We ran r2SCAN+rVV10 on N₆SnW₂Zr (space group P1) and found that its volume per atom is 11.8 Å³/atom. We ran r²SCAN on CoHPd₂Tl (space group Pmmm) and found that its volume per atom is 13.2 Å³/atom. We ran r2SCAN+rVV10 on GaMoTe₂ (space group P-1) and found that its formation energy per atom is -0.30 eV/atom. We ran r²SCAN on Ba2LuO3(O2) (space group P4/mmm) (remark: the magnetic order is undecided) and found that its magnetization M is 0.12 μB/atom. We ran r2SCAN+U+rVV10 on AuVCl6 (space group P21/c) and found that its volumetric mass density is 3.92 g cm⁻³ and its decomposition energy (negative if stable) is 6 meV atom⁻¹. When NO₂ (space group P2₁/m) is calculated with rev-vdW-DF2, the volume per atom is 12.5 Å³/atom. As measured, NO2 (P21/c) has a volume of 13.54 Å³/atom (228 K, diffraction). We ran r²SCAN on Li4O (space group Pmmn) and found that its volume per atom is 13.6 Å³/atom. When Fe₁₁O₂₀Ti₄ (space group C2/c) is calculated with r2SCAN+U, the volume per atom is 11.1 Å³/atom.